DFT results

Measurements on C2FeN2S2 (C2/m) find an ordered moment of 4.95 μB (for Fe, 10 K, neutron powder diffraction). Calculations on C₂FeN₂S₂ (No. 12) with LDA (remark: not the ground state) yield a D(E) averaged from about 0.4 eV below to about 0.4 eV above EF of 0.499 states/eV per atom, a spin polarization P close to the Fermi level of -75.29 % and a maximum site-projected spin moment of 3.124 μB.